First-principles data

compound; symmetry; system; method; remark; result; experiment
Pt2CuSi; P4/mmm; -; PBEsol; -; "lowest optical-branch frequency at the BZ center (negative for an imaginary mode) 53.17 cm⁻¹; ρph(300 K) in the ab plane 17.93 μΩ·cm; ρph(300 K) along c 14.09 μΩ·cm; electron-phonon interaction constant lambda 0.567; average distance an electron travels between collisions at 300 K 7.740 nm"; -
AgSn2; R-3m; -; rMS-RPBEl; -; D(E) averaged from about 0.2 eV below to about 0.2 eV above EF 0.506 states/eV per atom; -
PdZn; C2/m; -; HSE06; -; mean atomic volume 14 Å³ per atom; PdZn (P4/mmm): volume 14.06 Å³/atom (diffraction)
Ba3GeS3O2; Cmm2; -; r²SCAN+D3(BJ); doubtful: it includes the strain energy of another functional's geometry; formation energy -2.2 eV per atom; -
TlAlNP; Pmc21; -; PET-OMAD-S (machine-learned potential); -; formation energy -0.2 eV per atom; -
YLuV2O8; I-4m2; -; r2SCAN; -; formation energy -3.3 eV per atom; -
B2NP; P-4m2; +2% uniaxial strain along [001]; HSE06; -; calculated band-gap energy 1.5 eV; -
Mg2Sn4S5Se; Pmm2; -; MACE-MPA-0 (machine-learned potential); without LO-TO splitting; highest-frequency Γ mode without LO–TO splitting 282 cm⁻¹; -
TiS2; P21/c; -; B3PW91; -; calculated band-gap energy 1.3 eV; TiS2 (C6, P-3m1): optical gap 0.7 eV (298 K, Ti1+xS2, x near 0)
BaCu2InSn; I-4m2; -; PBEsol; -; formation energy -0.2 eV per atom; -
RbScTeSe; P1; -; PET-MAD-S 1.6 (machine-learned potential); -; "Hill-averaged shear modulus GH 23.10 GPa; Hill Young's modulus EH 57.16 GPa; maximum zone-centre phonon frequency ω_max of the modelled cell 265.3 cm⁻¹; energy of mixing ΔE_mix (reference states: RbScTe2 and RbScSe2, both in space group R-3m) 14.07 meV atom⁻¹; Poisson's ratio (Hill) 0.237; longitudinal sound velocity vl (polycrystalline) 3.848 km s⁻¹"; -
Ru5Ni; P4/mmm; -; r2SCAN; -; mean atomic volume 13 Å³ per atom; -
Ca2MgN2; Cc; -; HSE06; -; calculated band-gap energy 1.9 eV; -
S; Cmme; at 2 GPa; HSE06+D3; -; lowest optical-branch frequency at the BZ center (negative for an imaginary mode) 73.16 cm⁻¹; -
GaAlBP3; P3m1; -; PBEsol on HSE06 bands + spin-orbit coupling; -; "μn (directional avg., T = 300 K) 249.3 cm²/Vs; basal-plane electron mobility at 300 K 235.6 cm²/Vs; c-axis electron mobility μn (300 K) 276.9 cm²/Vs; 300 K electron mobility averaged within the strain plane 235.6 cm²/Vs; mobility of electrons along the normal to the strained plane at T = 300 K 276.9 cm²/Vs; 300 K hole mobility μp, avg. over crystal directions 371.0 cm²/Vs"; -
Sc3Hf2AlRh6; Immm; -1.2% biaxial strain in the (010) plane; r2SCAN; without LO-TO splitting; highest-frequency Γ mode without LO–TO splitting 277 cm⁻¹; -